First-principles data

Crystal & Space group & Case & Method & Atomic volume [A^3/atom] & expt. \\
\hline
monoclinic ordered Hf$_{0.5}$Zr$_{0.25}$Ti$_{0.25}$SSe & C2/m, #12 & - & PET-OMat-S+D3(BJ) (machine-learned potential) & 22 & - \\
cubic RaZrO$_{3}$ & Pm$\bar{3}$m, #221 & - & r2SCAN meta-GGA & 15 & - \\
monoclinic ZnMoO$_{4}$ & P2/c, #13 & -3% biaxial strain in the (100) plane & PET-OMat-S (machine-learned potential) & 11 & unstrained ZnMoO4 (P-1): volume = 14.27 Å³/atom (diffraction) \\
Fr2LuAgI5Br & I4mm & - & DFT (PBEsol) & 40 & - \\
monoclinic GeTiO$_{4}$ & Cc, #9 & +1% biaxial strain in the (100) plane & SevenNet-0 (machine-learned potential) & 22 & - \\
tetragonal ZrNbAs & I4/mmm, #139 & - & DFT (PBEsol) & 18 & - \\
MgCd4O5 & I4/m & -1% biaxial strain in the (100) plane & DFT (PBEsol) & 12 & - \\
V$_{2}$CSn MAX phase & - & - & HISS & 13 & - \\
W10AgAu & C2/m & - & EAM (force field) & 16 & - \\
cubic Sr$_{2}$AuAs & Fm$\bar{3}$m, #225 & - & r2SCAN+D3(BJ) & 27 & - \\
rhombohedral Ge$_{7}$STe$_{6}$ & R$\bar{3}$m, #166 & - & DFT (PBEsol) & 25 & - \\
wurtzite BeO & P6$_{3}$mc, #186 & -1% uniaxial strain along [11-20] & MACE-MPA-0 (machine-learned potential) & 7 & unstrained BeO (P63mc): volume = 6.90 Å³/atom (diffraction) \\
InAuNiSn & P3m1 & +0.75% biaxial strain in the (11-20) plane & DFT (PBEsol) & 19 & - \\
tetragonal BeZnSe$_{2}$ & P$\bar{4}$m2, #115 & -1% uniaxial strain along [001] & SOGGA & 19 & - \\
trigonal ordered Mg$_{0.25}$Cd$_{0.75}$S & P3m1, #156 & - & DFT (PBEsol) & 24 & - \\
rhombohedral RbLi2Sb & R-3m & - & PBEsol+D3(BJ) & 27 & - \\
tetragonal ordered Sr$_{0.5}$Ca$_{0.5}$La$_{2}$InN & I4/mmm, #139 & - & OFR2 & 26 & - \\
rhombohedral ordered Mg$_{0.4}$Cd$_{0.6}$S$_{0.6}$Se$_{0.4}$ & R3m, #160 & -1.5% biaxial strain in the (0001) plane & HSE06 hybrid DFT & 25 & - \\
hexagonal ordered Mg$_{0.5}$Zn$_{1.5}$Cu & P6/mmm, #191 & - & HSE06 hybrid DFT & 15 & - \\
monoclinic LaAlTe$_{2}$ & Pm, #6 & -2.4% uniaxial strain along [001] & DFT-LDA & 28 & - \\
cubic NiPd$_{3}$In$_{8}$ & Pm$\bar{3}$m, #221 & - & SCAN+rVV10 & 21 & - \\
monoclinic Ir$_{2}$Rh$_{2}$Cu & Cm, #8 & at 5 GPa & r2SCAN+SOC & 13 & - \\
orthorhombic SrMgC$_{4}$ & Cmmm, #65 & - & DFT (PBEsol) & 17 & - \\
rhombohedral Rb$_{2}$ZrCl$_{6}$ & R$\bar{3}$, #148 & +2.4% biaxial strain in the (11-20) plane & PET-MAD-S 1.6+D3(BJ) (machine-learned potential) & 29 & unstrained Rb2ZrCl6 (Fm-3m): volume = 29.29 Å³/atom (diffraction) \\